Computed values

B-type gadolinium sesquioxide by HSE06, on the structure from r2SCAN, of the electrons alone, at long wavelengths => HSE06-calculated refractive-index anisotropy Δn 0.039, index of refraction calculated with HSE06 2.013 [experimental value: refractive index 2.04 (B, at 589 nm)]
ZnHfO3 (R3c) by HSE06, on the structure from r2SCAN, of the electrons alone, at long wavelengths => HSE06-calculated refractive-index anisotropy Δn 0.028, index of refraction calculated with HSE06 2.026
CdBeS2 (Pna21, #33) by HSE06, on the structure from r2SCAN, of the electrons alone, at long wavelengths => HSE06-calculated refractive-index anisotropy Δn 0.051, index of refraction calculated with HSE06 2.270
BaSr2O3 (P-3m1, #164) by HSE06, on the structure from r2SCAN, of the electrons alone, at long wavelengths => HSE06-calculated refractive-index anisotropy Δn 0.001, index of refraction calculated with HSE06 1.870
chalcopyrite zinc silicon diarsenide by HSE06, on the structure from r2SCAN+rVV10, of the electrons alone, at long wavelengths => HSE06-calculated refractive-index anisotropy Δn 0.025, index of refraction calculated with HSE06 3.196 [experimental value: refractive index 3.19 (chalcopyrite, at 10600 nm)]
chalcopyrite CuGaS2 (I-42d) by HSE06, on the structure from r2SCAN, of the electrons alone, at long wavelengths => HSE06-calculated refractive-index anisotropy Δn 0.004, index of refraction calculated with HSE06 2.540 [experimental value: size of the birefringence 0.0057 (ne < no), refractive index 2.67 (chalcopyrite)]
Sn2TeS (P21/m, #11) by HSE06, on the structure from r2SCAN+rVV10, of the electrons alone, at long wavelengths => HSE06-calculated refractive-index anisotropy Δn 0.349, index of refraction calculated with HSE06 4.031
FeSi-type osmium monosilicide (P213, #198) by HSE06, on the structure from r2SCAN, of the electrons alone, at long wavelengths => HSE06-calculated refractive-index anisotropy Δn 0.000, index of refraction calculated with HSE06 4.132
AgAlTeS (Cc, #9) by HSE06, on the structure from r2SCAN+rVV10, of the electrons alone, at long wavelengths => HSE06-calculated refractive-index anisotropy Δn 0.088, index of refraction calculated with HSE06 2.495
beta-stannous selenide by HSE06, on the structure from r2SCAN+rVV10, of the electrons alone, at long wavelengths => HSE06-calculated refractive-index anisotropy Δn 1.323, index of refraction calculated with HSE06 4.508 [experimental value: SnSe (Pnma): refractive index 3.8 (at 589 nm)]
Al2GeO4 (Ama2, #40) by HSE06, on the structure from r2SCAN, of the electrons alone, at long wavelengths => HSE06-calculated refractive-index anisotropy Δn 0.108, index of refraction calculated with HSE06 1.742
barium tellurite (P21/m, #11) by HSE06, on the structure from r2SCAN+rVV10, of the electrons alone, at long wavelengths => HSE06-calculated refractive-index anisotropy Δn 0.154, index of refraction calculated with HSE06 1.888
antifluorite Rb2O (Fm-3m) by HSE06, on the structure from r2SCAN+rVV10, of the electrons alone, at long wavelengths => HSE06-calculated refractive-index anisotropy Δn 0.000, index of refraction calculated with HSE06 1.723
KZn2(BO3)F2 (R32, #155) by HSE06, on the structure from r2SCAN, of the electrons alone, at long wavelengths => HSE06-calculated refractive-index anisotropy Δn 0.068, index of refraction calculated with HSE06 1.569
CsNb(PO4)2 (C2/m, #12) by HSE06, on the structure from r2SCAN, of the electrons alone, at long wavelengths => HSE06-calculated refractive-index anisotropy Δn 0.105, index of refraction calculated with HSE06 1.680
orthorhombic Y2TiO5 (Pnma) by HSE06, on the structure from r2SCAN+rVV10, of the electrons alone, at long wavelengths => HSE06-calculated refractive-index anisotropy Δn 0.026, index of refraction calculated with HSE06 1.962
Ba4BiAsO (I4mm, #107) by HSE06, on the structure from r2SCAN, of the electrons alone, at long wavelengths => HSE06-calculated refractive-index anisotropy Δn 0.082, index of refraction calculated with HSE06 2.801
CsSbS2 (P21/c) by HSE06, on the structure from r2SCAN+rVV10, of the electrons alone, at long wavelengths => HSE06-calculated refractive-index anisotropy Δn 0.416, index of refraction calculated with HSE06 2.254
Be2Si2As3P (C2, #5) by HSE06, on the structure from r2SCAN+rVV10, of the electrons alone, at long wavelengths => HSE06-calculated refractive-index anisotropy Δn 0.029, index of refraction calculated with HSE06 3.018
InAlO3 (Pnma, #62) by HSE06, on the structure from r2SCAN, of the electrons alone, at long wavelengths => HSE06-calculated refractive-index anisotropy Δn 0.028, index of refraction calculated with HSE06 1.963
GeSi7O16 (P3121, #152) by HSE06, on the structure from r2SCAN, of the electrons alone, at long wavelengths => HSE06-calculated refractive-index anisotropy Δn 0.009, index of refraction calculated with HSE06 1.548
HfSiO4 (I41/amd) by HSE06, on the structure from r2SCAN, of the electrons alone, at long wavelengths => HSE06-calculated refractive-index anisotropy Δn 0.053, index of refraction calculated with HSE06 1.881
rubidium ditungstate (P21/c, #14) by HSE06, on the structure from r2SCAN, of the electrons alone, at long wavelengths => HSE06-calculated refractive-index anisotropy Δn 0.209, index of refraction calculated with HSE06 1.887
Cd3BeS4 (I-42m, #121) by HSE06, on the structure from r2SCAN, of the electrons alone, at long wavelengths => HSE06-calculated refractive-index anisotropy Δn 0.018, index of refraction calculated with HSE06 2.277
BaBi2O6 (P-31m, #162) by HSE06, on the structure from r2SCAN, of the electrons alone, at long wavelengths => HSE06-calculated refractive-index anisotropy Δn 0.277, index of refraction calculated with HSE06 1.941
CdAlAsSe (R3m, #160) by HSE06, on the structure from r2SCAN+rVV10, of the electrons alone, at long wavelengths => HSE06-calculated refractive-index anisotropy Δn 0.060, index of refraction calculated with HSE06 2.682
cadmium metaarsenate (P-31m, #162) by HSE06, on the structure from r2SCAN, of the electrons alone, at long wavelengths => HSE06-calculated refractive-index anisotropy Δn 0.138, index of refraction calculated with HSE06 1.899
GaAl2N3 (Cm, #8) by HSE06, on the structure from r2SCAN, of the electrons alone, at long wavelengths => HSE06-calculated refractive-index anisotropy Δn 0.038, index of refraction calculated with HSE06 2.109 [experimental value: GaAl2N3 (alloy, P63mc): refractive index 2.174 (film, in the basal plane, prism coupling at 632.8 nm)]
La2GaN3 (C2/c) by HSE06, on the structure from r2SCAN, of the electrons alone, at long wavelengths => HSE06-calculated refractive-index anisotropy Δn 0.137, index of refraction calculated with HSE06 2.655
Na2ZrS3 (C2/m, #12) by HSE06, on the structure from r2SCAN, of the electrons alone, at long wavelengths => HSE06-calculated refractive-index anisotropy Δn 0.324, index of refraction calculated with HSE06 2.293
perovskite YGaO3 (Pnma, #62) by HSE06, on the structure from r2SCAN, of the electrons alone, at long wavelengths => HSE06-calculated refractive-index anisotropy Δn 0.026, index of refraction calculated with HSE06 2.002
bixbyite diindium trioxide (Ia-3, #206) by HSE06, on the structure from r2SCAN+rVV10, of the electrons alone, at long wavelengths => HSE06-calculated refractive-index anisotropy Δn 0.000, index of refraction calculated with HSE06 2.004 [experimental value: refractive index 2.1]